CdZn3Se3Te (P3m1), +1.5% strain along the [11-20] axis, no transverse cell relaxation by r²SCAN → calculated band gap 0.27 eV
Sc3In2GaN6 (P2/m) by HSE06 → calculated band gap 1.49 eV
SrLaNi2N2 (P-4m2) by HSE06 → calculated band gap 0.00 eV
Ge2S3 (R-3), +2% uniaxial strain along [0001] by r2SCAN+rVV10 → calculated band gap 0.49 eV
Mg2CdZnTe4 (Cm), uniaxially strained by +0.75% along [010] by HSE06 → calculated band gap 2.31 eV
CuHg2GaTe4 (I-4) by r2SCAN+D3(BJ)-ATM (remark: doubtful: the gap is so narrow that the bands may be crossed or inverted) → calculated band gap 0.08 eV
L11 PtCu (R-3m), +4.5% equibiaxial strain in (11-20), other strain components zero by HSE03 → calculated band gap 0.00 eV
PtTe2 (Fd-3m) by HSE06 → calculated band gap 0.32 eV [experimental value: PtTe2 (1T monolayer, P-3m1): band gap = 0.51 eV (monolayer, film, scanning tunneling spectroscopy)]
MgV3N (Pm-3m) by PBEsol → calculated band gap 0.00 eV
majindeite (Mg2Mo3O8) by HISS (remark: doubtful: the cells may differ in a second way, such as a distortion that only some of them made, so their differences needn't come from the stated change) → calculated band gap 2.49 eV
MgGa2Se3Te (P1), uniaxially strained by -0.75% along [010] by DD-RSH-CAM → calculated band gap 2.91 eV
BaSrTe2 (P4/mmm), at 2 GPa by B3PW91 → calculated band gap 2.66 eV